Computed values

Ba7O24Sn9 (space group R3m) by DFT (r2SCAN) → net magnetization 0.00 Bohr magnetons per atom
Ca3Fe12LiO48Ti16 (space group Cm) by r²SCAN+U → net magnetization 0.19 Bohr magnetons per atom
Ge3HfZr4 (101) (space group I4/mcm) by DFT (r2SCAN) → surface energy γ 1.74 J m-2
Fe2RhBO6 (space group P21/c) by r²SCAN+U → ΔE_f -1.76 eV/atom
titanium dioxide (space group C2/m) by hybrid DFT (HSE06) → atomic volume 11.8 Å3/atom; vs experiment: TiO2 (P42/mnm): volume = 10.39 Å³/atom (300 K, diffraction)
GaIn2O6Sc (space group R3) by QSGW with the vertex → quasiparticle band gap from QSGW including vertex corrections 5.19 eV, vertex-corrected QSGW direct band gap 5.22 eV
Cu7Se4 (space group Pnma) by r²SCANh → atomic volume 17.3 Å3/atom
HfK2MgTe4 (space group P2/m) by hybrid DFT (HSE06) → theoretical minimum direct energy gap 1.04 eV, theoretical band gap in the presence of spin-orbit coupling 0.74 eV
Al3Fe10Pt17 (space group C2) by DFT (r2SCAN) → ΔE_f -0.43 eV/atom
Co16Fe8SiSn7 (space group Fm-3m) by DFT (r2SCAN) → shear modulus G 88 GPa, Young's modulus 228 GPa
CoPPt (110) (space group Pmn21), treated as non-magnetic by DFT (r2SCAN) → E_vac − E_F 4.99 eV
CeCs3O8P2 (space group P-3m1) by r²SCAN+U → density 4.63 g/cm^3, energy relative to the most stable decomposition products -23 meV atom⁻¹
MgO8V4 (space group Imm2) by hybrid DFT (HSE06) → atomic volume 11.2 Å3/atom
BiC6Hf8HgZn2 (space group P21/m) by DFT (r2SCAN) → bulk modulus 147 GPa
Ba6In2O9 (space group I4/m) by r²SCAN, averaged at 300 K, over all directions → average effective mass of holes 3.21 m₀
CsN9Y3Zr5 (space group P3m1) by r²SCAN+rVV10 → bulk modulus 178 GPa
Ni17Ta4Te4 (space group P4mm) by DFT (r2SCAN) → bulk modulus 111 GPa
half-Heusler RuSbTa by r²SCAN+rVV10 → density 11.61 g/cm^3, energy relative to the most stable decomposition products -118 meV atom⁻¹, cohesive energy 6.40 eV/atom
H2K2N (space group C2) by r²SCAN+rVV10 → bulk modulus 6 GPa
Ru2Sc4SnSr (space group Cmcm) by r²SCAN+rVV10 → surface energy for the energetically favored orientation and termination 0.49 J m-2, work function Φ for the most stable facet and termination 2.17 eV
CsNdTe3Zn (space group Cmcm) by DFT (r2SCAN) (remark: 4f moments left out) → net magnetization 0.00 Bohr magnetons per atom
ZnIn2SnO6 (space group R3) by hybrid DFT (HSE06) → theoretical energy band gap 2.89 eV
Rb3Ca2F7 (space group I4/mmm) by a fit to the RPA's screening (on r²SCAN's bands) → inverse screening length μ 1.41 Å⁻¹
strontium indium sulfide (space group Fddd) by hybrid DFT (HSE06) → theoretical minimum direct energy gap 3.25 eV
O4TiV (space group C2/m) by r²SCAN+U → density 3.87 g/cm^3, energy relative to the most stable decomposition products 47 meV atom⁻¹
Ba5O9Sn2 (space group C2), O self-interstitial (O_i) by DFT (r2SCAN) → binding energy E_b of one inserted O atom 0.64 eV, effective volume of one added oxygen atom 5.7 Å3, change in total magnetic moment of the cell on adding one O atom 0.00 μ_B
Be3MgPo2Te2 (space group P-4m2) by an optimally tuned hybrid (PBE-based) → optimally tuned short-range exact-exchange fraction 36.7 %, mean-square spread of the Wannier orbital chosen for optimal tuning 3.26 Å²
Gd2H5Lu2O5Sc (space group I-4m2) by r²SCAN+U ΔSCF, scaled to measurement → estimated lowest 4f→5d absorption energy of Ce³⁺ 1.93 eV
GeSi7 (space group I-42m) by hybrid DFT (HSE06) → ΔE_f 0.01 eV/atom
MgO4ScY (space group Pnma) by hybrid DFT (HSE06) → theoretical energy band gap 4.80 eV
GeReSb (space group P4/nmm) by DFT (PBEsol) → density 11.81 g/cm^3, total DOS at the Fermi energy 0.50 per eV per atom
calcite CaCO3 (space group R-3c) by hybrid DFT (HSE06) → ΔE_f -2.35 eV/atom; vs experiment: formation enthalpy = -1207.6 kJ/mol (298 K)